* lanthanum indium nitride (La6In2N) [No. 225]: r2SCAN+SOC DOS near EF (about ±0.2 eV) 0.746 states/eV per atom
* M-YTaO4 [C2/c], Ge substituting for Ta, 1 in 4: optPBE-vdW (remark: doubtful: it includes the strain energy of another functional's geometry) ΔE_sub 6.56 eV
* NbPd intermetallic [No. 123], (110)-oriented surface, d_slab = 5.9 Å: r2SCAN meta-GGA surface energy per unit area 2.23 J/m^2
* (100)-oriented Be1 Cd2 Se1 Te2 surface [No. 119], d_slab = 6.4 Å: HSE06 hybrid DFT average nearest-neighbor distance 2.531 Å, distance between the top and bottom atomic planes of the slab 4.768 Å, min. internuclear distance 2.387 Å
* I2 O1 Sr2 [No. 72], S_I center, 1 out of 12: HSE06 hybrid DFT length of lattice vector a 7.567 Å, unit-cell parameter b 12.94 Å, cell parameter along the c axis 6.496 Å, avg. dopant–NN distance (10 neighbors) 3.641 Å, volume change per atom -1.748 %
* Ag1 Hg1 In2 Pd4 Sc8 [No. 10]: SevenNet-l3i5 (machine-learned potential) transverse wave speed cT in a polycrystalline solid 1.435 km s⁻¹, elastic Debye temperature θD 178.3 K
* Cu2 S1 Se2 Si1 [No. 36]: DFT (PBEsol) me* 0.13 m₀
* shortite Na2Ca2C3O9, B_C center (site 1 of 2), 1 out of 6: DFT (PBEsol) total spin moment ms of the cell 0.935 Bohr magnetons, largest atomic spin magnetic moment 0.171 Bohr magnetons
* sodium barium cobalt hydride (NaBaCoH6) [No. 216], Y_Ba center, 1 out of 4: r2SCAN meta-GGA length of lattice vector a 7.359 Å, avg. dopant–NN distance (12 neighbors) 2.403 Å, volume change per atom -8.269 %
* ScZrPtPd intermetallic, slab cut parallel to the (110) plane, ≈9-Å-thick layer: rVV10 DOS near EF (about ±0.2 eV) 0.985 states/eV per atom
* GeSi7 [I-42m], neutral F interstitial, 32-atom cell: DFT-LDA calculated largest spacing between adjacent energy levels near the Fermi level 0.399 eV, calculated ε(lowest unoccupied) − ε(highest occupied) 0.000 eV
* TaCo8 intermetallic [No. 139], (110)-oriented surface, d_slab = 10.6 Å: r2SCAN+rVV10 surface energy per unit area 2.74 J/m^2
* beryllium cadmium telluride (BeCd3Te4) [No. 121], Ga_Cd center (site 1 of 2), 1 out of 15: HSE06 hybrid DFT calculated largest spacing between adjacent energy levels near the Fermi level 1.136 eV, total spin moment ms of the cell 1 Bohr magnetons, largest atomic spin magnetic moment 0.202 Bohr magnetons
* Se1 Te1 Y2 [No. 160], Cl_Se center, 1 out of 7: r2SCAN meta-GGA DOS near EF (about ±0.4 eV) 0.455 states/eV per atom
* strontium cobalt sulfide (SrCo6S8) [No. 148], V_S⁰ center (4-fold site), 30-atom supercell: DFT (PBEsol) (remark: doubtful: the average over energy may be far from the value at the Fermi level itself, and can even change the other way) DOS near EF (about ±0.4 eV) 0.721 states/eV per atom
* Se1 Sn1 Te1 Zn1 [No. 186], free-standing 2D crystal, 1-layer-thick film: sX-LDA (remark: doubtful) ionization energy 6.59 eV
* Sr3Ag2In9 intermetallic [No. 12]: HSE06 hybrid DFT DOS near EF (about ±0.4 eV) 0.228 states/eV per atom
* platinum gallium silicide (PtGaSi) [No. 129], Ga_Si⁰ center, 24-atom supercell: HSE06 hybrid DFT DOS near EF (about ±0.4 eV) 0.297 states/eV per atom
* rubidium actinium osmium oxide (Rb2AcOsO6) [No. 225]: DFT (PBEsol) cell volume per atom 16.3 A^3/atom
* calcium cobalt oxide (Ca2CoO3) [No. 71]: DFT (PBEsol) cell volume per atom 11.9 A^3/atom [expt.: Ca2CoO3 (Cm): volume = 19.71 Å³/atom (diffraction)]
* In3Ga4P7 [R3m], neutral Ga-on-P antisite (site 7 of 7), 42-atom cell: HSE06 hybrid DFT calculated ε(lowest unoccupied) − ε(highest occupied) 0.000 eV
* tantalum vanadium carbide (Ta5V2C7) [No. 166], W_Ta center (site 3 of 3), 20% W-doped: DFT-LDA DOS near EF (about ±0.4 eV) 0.430 states/eV per atom
* Zr2Pt9Sn intermetallic [No. 123], V_Pt⁰ center (site 2 of 4), 24-atom supercell, referenced to the pure elements: HSE06 hybrid DFT (remark: doubtful: it includes the strain energy of another functional's geometry) defect formation energy 2.38 eV
* mercury zinc telluride (Hg5Zn3Te8) [No. 1], Al_Zn center (site 2 of 3), 1 out of 6: HSE06 hybrid DFT (remark: doubtful: it includes the strain energy of another functional's geometry) ΔE_sub 0.89 eV
* TiNi7 intermetallic [No. 225]: r2SCAN meta-GGA length of lattice vector a 7.056 Å
* potassium zinc antimonide (K4ZnSb2) [No. 166], (11-20)-oriented surface, d_slab = 8.9 Å: HSE12 EA 2.38 eV
* Al3 As2 Ga1 P2 [No. 115], Al_Ga⁰ center, 32-atom supercell, referenced to the pure elements: HSE06 hybrid DFT (remark: doubtful: it includes the strain energy of another functional's geometry) defect formation energy -0.45 eV
* fluorite-type PtSn2 [No. 225], W_Sn center, 1 out of 16: DFT-LDA DOS near EF (about ±0.4 eV) 0.439 states/eV per atom
* zirconium tin silicide (Zr5Sn3Si) [No. 193], In_Sn center, 1 out of 12: HSE06 hybrid DFT (remark: doubtful: it includes the strain energy of another functional's geometry) ΔE_sub 0.81 eV
* chromium nickel telluride (CrNi3Te4) [No. 215], V_Te⁰ center, 32-atom supercell: BLYP DOS near EF (about ±0.4 eV) 0.782 states/eV per atom, largest atomic spin magnetic moment 0.089 Bohr magnetons
* magnesium cadmium germanide (Mg3CdGe2) [No. 224]: HSE06 hybrid DFT (remark: doubtful: it includes the strain energy of another functional's geometry) formation energy from the elements -0.22 eV/atom
* NbMo4 intermetallic [No. 87], (101)-oriented surface, d_slab = 8.6 Å: rev-vdW-DF2 DOS near EF (about ±0.2 eV) 0.829 states/eV per atom